GAM predicts that CSi3 [P3m1] has a heat of formation of 0.39 eV atom⁻¹.

r²SCAN gives In5NP2As2 [R3m] ((0001) in-plane biaxial strain of -1.6%) (remark: without LO-TO splitting) an ω_max(Γ) of 511 cm⁻¹.

PBEsol gives NiSrGe3 [Fmm2] an atomic volume of 18.6 Å³/atom.

TM gives ZrIrZnIn [F-43m] an electronic density of states near the Fermi level (within about 0.2 eV) of 0.192 states/eV per atom and a mean magnitude of the group velocity on the Fermi surface of 2.611 10⁵ m/s.

PET-MAD-S 1.6+D3(BJ) (machine-learned potential) gives ordered InTe0.25Se0.25S0.5 [R3m] a bulk modulus of 30 GPa.

r²SCAN predicts that B2CO [I-42d] has a heat of formation of -0.98 eV atom⁻¹.

PBEsol gives BVO4 [I4_1/amd] (lattice parameters set to BTaO4 values) a calculated energy gap of 0.78 eV.

MACE-MPA-0 (machine-learned potential) predicts that Zn3PbTeSe2S [Pm] has a bulk modulus of 40 GPa.

r²SCAN predicts that Sc4As3S [Cmmm] ((001) in-plane biaxial strain of -2%) has a cell parameter a of 7.506 Å, a cell parameter along the b axis of 10.60 Å, a length of lattice vector c of 3.874 Å, a volumetric mass density of 4.703 g/cm^3, a nearest-neighbor distance averaged over all atoms of 2.648 Å and a shortest center-to-vertex distance in the Sc coordination polyhedron of 2.639 Å.

TASK gives ordered Mg0.4Cd0.6Se0.4Te0.6 [Imm2] (at p = 8 GPa) a calculated energy gap of 2.80 eV.

PBEsol+DMFT gives spinel V2MgO4 (remark: not the ground state) a maximum long-time d-shell magnetic moment in the paramagnetic phase of 1.919 μ_B and a highest instantaneous on-site magnetic moment of the d electrons of 2.136 μ_B.

BEEF-vdW gives Ru2AgCu3 [Amm2] an atomic volume of 14.1 Å³/atom.

PBEsol gives HgCu2SiSTe2Se [Cm] (shear strain of +3.6% between the [001] and [010] directions) a strain energy per atom of 2.455 meV atom⁻¹ and a σ_shear of 0.920 GPa.

HSE12s gives L21 SnCo2Mn (shear strain of +3.38% between the [110] and [001] directions) (remark: doubtful) a strain energy per atom of 4.776 meV atom⁻¹ and a σ_shear of 2.771 GPa.

rVV10 gives C2HgN2 [I-42d] (at p = 2 GPa) (remark: without LO-TO splitting) an ω_max(Γ) of 2201 cm⁻¹. In the lab, C2HgN2 (I-42d) at ambient pressure shows a highest zone-centre phonon of 2194 cm⁻¹ (infrared spectroscopy).

r²SCAN gives Al2GaBN4 [I-42m] a heat of formation of -1.19 eV atom⁻¹.

HSE06 gives SnCdCuAgSeS3 [P1] a hole effective mass (harmonic mean over directions) of 0.345 m0 and an enthalpy of mixing ΔH_mix from the I-4 end members AgCuCdSnSe4 and AgCuCdSnS4 of 2.598 meV atom⁻¹.

HSE06 gives ordered MgS0.8Te0.2 [R3m] a m_e* of 0.26 m0.

PET-OMAD-S (machine-learned potential) predicts that CuRhZrSc [F-43m] (at p = 12 GPa) has a min. optical phonon freq. at Γ (imag. as negative) of 105.2 cm⁻¹.

optPBE-vdW gives PbMg2I6 [C2/m] a heat of formation of -1.26 eV atom⁻¹.

PBEsol predicts that ScRbGeCl6 [P312] (remark: doubtful: two programs disagree under PBEsol) has a hole effective mass (harmonic mean over directions) of 9.037 m0.

LDA predicts that Si3GeS4Se4 [P1] has a heat of formation of -0.50 eV atom⁻¹.

r²SCAN+D3(BJ) predicts that GeSnS2Se2 [Cm] has an atomic volume of 23.0 Å³/atom.

HISS predicts that Zr3NiO [Cmcm] (+1% biaxial strain in the (001) plane) has a calculated energy gap of 0.00 eV.

HSE06 gives Ni2Co2Mn [C2/m] an electronic density of states near the Fermi level (within about 0.4 eV) of 0.284 states/eV per atom, a spin polarization near the Fermi level of -23.70 % and a maximum local spin moment of 4.062 μ_B.

HISS gives AgCuTi4Zr6 [I4/mmm] a calculated energy gap of 0.00 eV.

PBEsol predicts that Ti2NiAu [P4mm] has a C13 of 136.3 GPa, a C33 of 220.8 GPa, a C44 of 94.64 GPa, a Poisson's ratio (Hill) of 0.321, a speed of sound (longitudinal, polycrystalline) of 5.023 km s⁻¹ and a transverse elastic wave velocity in the polycrystal of 2.580 km s⁻¹.

MACE-MPA-0 (machine-learned potential) gives MnGa [P213] (at 15 GPa) an atomic volume of 12.9 Å³/atom.

PET-OMat-S (machine-learned potential) predicts that ZnAuIrZr [I-4m2] has a min. optical phonon freq. at Γ (imag. as negative) of 91.08 cm⁻¹.

PET-OMAD-S (machine-learned potential) predicts that AgCdCl3 [C2/m] has a bulk modulus of 25 GPa.

PBEsol gives Hf2RhNiCu2Al2 [P-4m2] a C33 of 207.2 GPa, a C44 of 21.59 GPa, a Poisson's ratio (Hill) of 0.413, a speed of sound (longitudinal, polycrystalline) of 4.558 km s⁻¹, a transverse elastic wave velocity in the polycrystal of 1.753 km s⁻¹ and a Θ_D (elastic) of 242.8 K.

SCAN+rVV10 gives CoPb2 [I4/mcm] a heat of formation of 0.37 eV atom⁻¹.